- CoPd (P-6m2, #187): MEAM (force field) volume 13.2 Å³/atom
- Pd2Ni5 (C2/m), (100) surface, 4.0 Å film: DFT (LDA) work function 4.97 eV
- (11-20)-oriented KTiSe2 surface (R3m, #160), 3.7 Å thick: DFT-PBE net moment 0.25 μB/atom
- Cd4Se2STe (Pmm2, #25): DFT-PBEsol computed widest gap near the Fermi level 0.266 eV, computed gap between filled and empty levels 0.266 eV
- Zr2Mo2C3Si (P63mc, #186), substitutional scandium on the zirconium site (6-fold site), x_Sc = 25%: DFT (r2SCAN) density of states within about 0.4 eV of the Fermi level 0.377 states/eV per atom
- Y3Sc2InN6, slab model of the (010) surface, film thickness ca. 7 Å, Miller indices {110} in the underlying tetragonal lattice, Al substitution at the outermost Y positions: DFT-PBE electron affinity 4.55 eV
- cinnabar HgTe: DFT-PBE volume 33.1 Å³/atom; vs measured: HgTe (F-43m): volume = 33.50 Å³/atom (diffraction)
- cubic SrTiO3, substitutional tin on the titanium site, sublattice concentration 1/8: DFT (LDA) lattice constant a 3.876 Å, mean distance from the doped site to its 6 nearest neighbours 1.994 Å, change in volume per atom 1.672 %
- CsKPt4Se6 (R3m, #160): DFT-PBEsol bulk modulus 27 GPa
- MgZnSe2 (P3m1), neutral Mg vacancy, 36-atom cell: DFT-PBEsol (remark: doubtful: the moment doesn't fit the electron count, so bands are partly filled on this k-mesh) net spin moment of the cell 1.248 μB, largest spin moment on one atom 0.164 μB
- Hf2S3Se, neutral Hf vacancy (next to 5 S and 1 Se) in a sheet, 36-atom cell: DFT (r2SCAN) (remark: doubtful) ionization energy 6.67 eV
- InGa2AlAs4 (R3m), (11-20) surface, 10.3 Å film: DFT-PBE computed band gap 0.86 eV
- (10-11)-oriented In4Te3 surface (R-3m, #166), 11.1 Å thick: DFT (LDA) work function 4.36 eV
- (11-20)-oriented In2Ga2AlAs5 surface (R3m, #160), 6.3 Å thick: DFT-PBE electron affinity 4.60 eV
- PbGeO3 (C2/m), (001) surface, 13.4 Å film: DFT (LDA) (remark: doubtful: it includes the strain energy of another functional's geometry) surface energy 0.49 J/m2
- CdAs2 (I4122, #98), substitutional gallium on the cadmium site, sublattice concentration 1/8: MACE-MPA-0 (machine-learned potential) substitution energy 0.18 eV
- In3Ga2AlSb6 (P3m1, #156), substitutional tin on the indium site (site 3 of 3), sublattice concentration 1/9: MACE-MPA-0 (machine-learned potential) substitution energy 0.47 eV
- W4S5Se3 (P3m1, #156), substitutional chlorine on the sulfur site (site 4 of 5), sublattice concentration 1/15: PBE+D3(BJ) (remark: doubtful) net spin moment of the cell 0.351 μB, largest spin moment on one atom 0.062 μB
- ZrPtS2Se2 (Pm, #6), 2D sheet, layer number N = 1: HSE06@PBE (remark: doubtful) ionization energy 6.23 eV
- NbWS4 (Pmma, #51), 2D sheet, layer number N = 1: rev-vdW-DF2 work function 6.07 eV
- pyrophanite (MnTiO3), neutral antisite manganese on the titanium sublattice, 40 atoms per supercell: DFT (LDA) net spin moment of the cell 3 μB, largest spin moment on one atom 4.598 μB
- In2NP, slab model of the (100) surface, film thickness ~8 Å, plane indexed on the ordered lattice, Sb replacing the outermost P atoms: DFT (LDA) computed smallest direct gap 0.972 eV
- w-BN (P63mc), Si substituting for N, 1 in 18: DFT-PBEsol lattice constant a 2.584 Å, lattice constant c 4.300 Å, mean distance from the doped site to its 4 nearest neighbours 1.841 Å, change in volume per atom 5.626 %
- Sc2InGaO6 (Cm, #8), neutral vacant oxygen site (next to 2 Ga), 30-atom supercell, referenced to the pure elements: SevenNet-l3i5 (machine-learned potential) defect formation energy 4.89 eV